DFT results

Compound  Symmetry  Theory  Result  measured
Zn2B2O5  Imm2  HSE  theoretical energy gap 4.99 eV  -
Pb3Th2Si3O13  P63  r²SCAN  V/N 14.3 Å3/atom  -
KSrBi  P4/nmm  HSE  theoretical energy gap 1.16 eV  -
Li2Mn5Ga5  P4/mmm  r²SCAN  largest site-resolved magnetic moment 3.67 μ_B; μ_0M_s 0.26 T; absolute value of the spin polarization at EF 4 %; energy by which FM order is favored over the best competing order -79 meV per magnetic atom  -
RbCu2I3  Cmcm  r²SCAN  bulk modulus K 14 GPa  -
L21 Co2VAl  -  r²SCAN+rVV10  largest site-resolved magnetic moment 1.12 μ_B; μ_0M_s 0.50 T; absolute value of the spin polarization at EF 100 %; energy by which FM order is favored over the best competing order 108 meV per magnetic atom  ordered moment = 0.92 μB (for Co), saturation moment per atom = 0.487 μB (Heusler)
SrGa2SiSe6  P1  GGA-PBE  magnetic moment per atom 0.00 Bohr magnetons per atom  -
NaOsO3  Im-3  r²SCAN  ρ 7.92 g/cm³; energy above the lowest-energy combination of other phases 12 meV atom⁻¹; E_coh per atom 4.97 eV per atom  -